Calculated properties

With HSE06, we obtain for a 2D form of Mo2S7SeW2 (remark: doubtful) an ionization potential of 6.0 eV.
Calculations on rutile MoO2 (space group No. 136) with PBE yield an electronic density of states near the Fermi level (within about 0.2 eV) of 0.365 states/eV per atom, an electron spin polarization in an energy window around EF of 49.81 % and a maximum site-projected spin moment of 1.714 μ_B.
With LDA, we obtain for B5InN5P (space group No. 156) (remark: doubtful: it includes the strain energy of another functional's geometry) a formation energy from the elements of -0.3 eV/atom.
With PBEsol, we obtain for CoNi3Pt2 (space group No. 8) (under biaxial strain of +2.4% in the (100) plane, other dimensions fixed) an avg. NN distance rNN of 2.558 angstrom, a minimum distance from Pt to its nearest neighbors of 2.556 angstrom and a maximum first-shell bond length around platinum of 2.739 angstrom.
Calculations on Co2IrPtSi4 (space group No. 6) with PBEsol yield a D_calc of 9.871 g/cc, an avg. NN distance rNN of 2.316 angstrom, a unit-cell edge length a of 5.279 angstrom, a b lattice parameter of 3.277 angstrom, a unit-cell parameter c of 6.005 angstrom and a ∠(a, c) of the conventional cell of 90.64 °.
With PBE, we obtain for NiSbSi (space group No. 61) a unit-cell edge length a of 6.135 angstrom, a b lattice parameter of 6.214 angstrom and a unit-cell parameter c of 10.83 angstrom.
Calculations on Ge5Si11 (space group No. 6) with r2SCAN yield a calculated E_gap of 0.4 eV.
Calculations on SSeSn2 (space group No. 8) with PET-MAD-S 1.6 (machine-learned potential) (remark: doubtful: it relaxed to a cell whose proportions differ from the given one's by over 8%) yield an average volume per atom of 27 A^3/atom.
Calculations on Al2GaInO6 (space group No. 146) with PBEsol yield a mh* (harmonic average over directions) of 1.808 m_e.
With PBE+U, we obtain for Ba5SrMn6O18 (space group P-6m2) a unit-cell edge length a of 5.694 angstrom and a unit-cell parameter c of 14.23 angstrom.
With SevenNet-l3i5 (machine-learned potential), we obtain for AlCu6Ga (space group No. 25) an average volume per atom of 12 A^3/atom.
With EAM (force field), we obtain for AgAl (space group No. 187) (biaxial ε∥ = +1.6%, (0001) plane) (remark: doubtful: it relaxed to a cell whose proportions differ from the given one's by over 8%) an average volume per atom of 17 A^3/atom. Experimentally, unstrained AgAl (R-3m) has a volume of 17.18 Å³/atom (diffraction).